Computed values

Compound & Space group & Theory & Cell volume per atom [Å³ per atom] & expt. \\
\hline
claudetite (As$_{2}$O$_{3}$) & - & r²SCAN+rVV10 & 15 & volume = 16.25 Å³/atom (100 K, diffraction) \\
HBO$_{2}$ & Cc & r2SCAN & 7 & HBO2 (P21/c): volume = 8.88 Å³/atom (diffraction) \\
Sn$_{19}$Zn$_{4}$Sr$_{3}$Ba & R3m & r²SCAN+rVV10 & 31 & - \\
Al$_{4}$In$_{5}$P$_{9}$ & I$\bar{4}$m2 & r²SCAN+rVV10 & 23 & - \\
FeZrPo & F$\bar{4}$3m & r2SCAN & 20 & - \\
SnTi$_{2}$Al$_{2}$GeSiO$_{13}$ & P3 & r2SCAN & 11 & - \\
Bi$_{2}$Te & P$\bar{3}$m1 & r²SCAN+D4 & 35 & - \\
Ta$_{2}$O$_{3}$ & R$\bar{3}$ & r2SCAN & 14 & - \\
Fe$_{2}$CuO$_{4}$H & R$\bar{3}$m & r²SCAN+rVV10 & 10 & - \\
Cr$_{2}$CdTe$_{4}$ & Fd$\bar{3}$m & r2SCAN & 28 & - \\
L12 Al$_{3}$Sc & - & r2SCAN & 17 & - \\
Cu9Al3Sn & P-43m & r2SCAN & 13 & - \\
Hf2O & P-31m & r2SCAN & 15 & - \\
HfCuTlTe$_{3}$ & P2$_{1}$/m & r²SCAN+rVV10 & 29 & - \\
Pb3In2S6 & C2/m & r2SCAN & 25 & - \\
IrRhY$_{2}$Te$_{2}$ & I$\bar{4}$2d & r²SCAN+rVV10 & 23 & - \\
Ni$_{9}$Mg$_{10}$O$_{21}$ & P$\bar{3}$c1 & r²SCAN+U & 9 & - \\
Cu$_{2}$CaNaH$_{6}$ & Fm$\bar{3}$m & r2SCAN & 9 & - \\
YGeSbTe$_{4}$ & Pnma & r2SCAN & 35 & - \\
LiBO$_{2}$ & Pna2$_{1}$ & r2SCAN & 7 & LiBO2 (P21/c): volume = 9.26 Å³/atom (diffraction) \\
BeZr$_{2}$B$_{3}$ & P6/mmm & r2SCAN & 11 & - \\
BaBi & P-62m & r²SCAN+rVV10 & 45 & - \\
LiCuB2S4 & I-4 & HSE06 & 14 & - \\
Au$_{3}$PdH & P4/nmm & r2SCAN & 14 & - \\